| crystal | space group | case | theory | remark | highest Γ-point phonon frequency [cm-1] | experiment |
|---|---|---|---|---|---|---|
| stannite-type Cu2ZnSiTe4 | - | (100) biaxial strain, ε = +2.4% | r²SCAN | without LO-TO splitting | 340 | - |
| Ba2AuSb | Amm2 | - | PET-OMat-S (machine-learned potential) | without LO-TO splitting | 101 | - |
| gallium arsenate | I-4 | - | SevenNet-0 (machine-learned potential) | without LO-TO splitting | 859 | - |
| Cd5ZnSSe5 | R3 | -0.5% biaxial strain in the (0001) plane | r²SCAN | without LO-TO splitting | 271 | - |
| Ga3B2Bi5 | I-4m2 | - | PET-OMAD-S (machine-learned potential) | without LO-TO splitting | 443 | - |
| HfZr2Pt3In3 | Amm2 | - | PET-OMAD-S (machine-learned potential) | without LO-TO splitting | 204 | - |
| Y5Ge | C2/m | - | GGA-PBEsol | without LO-TO splitting | 224 | - |
| GaVO4 | I-4 | - | PET-MAD-S 1.6 (machine-learned potential) | without LO-TO splitting | 970 | - |
| PbHOBr | P63mc | - | SevenNet-l3i5 (machine-learned potential) | without LO-TO splitting | 3587 | - |
| Zr2VRh | P4/mmm | - | optPBE-vdW | without LO-TO splitting | 235 | - |
| Nb5TiCN5 | P3m1 | - | PET-OMat-S (machine-learned potential) | without LO-TO splitting | 669 | - |
| Mg2Mn5STe6 | R3m | - | PET-OMat-S (machine-learned potential) | not the ground state; without LO-TO splitting | 338 | - |
| zinc germanium nitride | R-3m | - | PET-OMat-S (machine-learned potential) | without LO-TO splitting | 594 | ZnGeN2 (Pna21): highest zone-centre phonon = 785.9 cm⁻¹ (single crystal, polarized micro-Raman) |
| YCuOS | P4/nmm | at 5 GPa | WC | without LO-TO splitting | 575 | - |
| Cs2PoI6 | I4/m | - | GGA-PBEsol | without LO-TO splitting | 140 | - |
| YNiHgGe2 | I-4m2 | - | r²SCAN | without LO-TO splitting | 272 | - |
| RbHgF | P4/nmm | - | r²SCAN | without LO-TO splitting | 182 | - |
| MgAs2 | I4122 | - | PET-OMAD-S (machine-learned potential) | without LO-TO splitting | 292 | - |
| MgAs2O6 | C2/m | in the MgV2O6 lattice | GGA-PBEsol | without LO-TO splitting | 931 | - |
| fluorite-type PtIn2 | - | (111) biaxial strain, ε = +1.2% | PET-OMAD-S (machine-learned potential) | without LO-TO splitting | 138 | - |
| NaLiTeO4 | I-4 | +1.6% uniaxial strain along [110] | r²SCAN | without LO-TO splitting | 795 | - |
| TaWGeSi3 | P4mm | - | PET-OMAD-S (machine-learned potential) | without LO-TO splitting | 367 | - |
| ordered MgBr0.5I1.5 | Pm | -3% [010] uniaxial strain | rVV10 | without LO-TO splitting | 265 | - |
| B19 TiAu | - | (100) biaxial strain, ε = -2% | r²SCAN | without LO-TO splitting | 227 | - |
| V2Ru3 | I4/mmm | - | r²SCAN | without LO-TO splitting | 324 | - |
| full-Heusler Co2FeAl | - | (001) biaxial strain, ε = -1% | r²SCAN | without LO-TO splitting | 369 | - |
| RhPS | P213 | - | PET-OMAD-S (machine-learned potential) | without LO-TO splitting | 440 | - |
| zinc-blende Si0.5Ge0.5 | - | uniaxially strained by +3.6% along [001], zero transverse strain | HSE | without LO-TO splitting | 409 | Si0.5Ge0.5 (diamond-type random alloy, Fd-3m): highest zone-centre phonon = 490 cm⁻¹ (film, 300 K, Raman scattering) |
| Ni2Ga2Sn | P-3m1 | (0001) biaxial strain, ε = -4.5% | HSE | without LO-TO splitting | 258 | - |
| Ga2GeSe | I-42d | - | r²SCAN | without LO-TO splitting | 296 | - |
| sulfur | P3221 | shear strain of +3.6% between the [1-100] and [11-20] directions | HSE06+D3 | without LO-TO splitting | 524 | unstrained S (orthorhombic S8, Fddd): highest zone-centre phonon = 470 cm⁻¹ (powder, Raman) |
| Ca2AuGa3 | Cm | -0.8% [001] uniaxial strain | r²SCAN | without LO-TO splitting | 217 | - |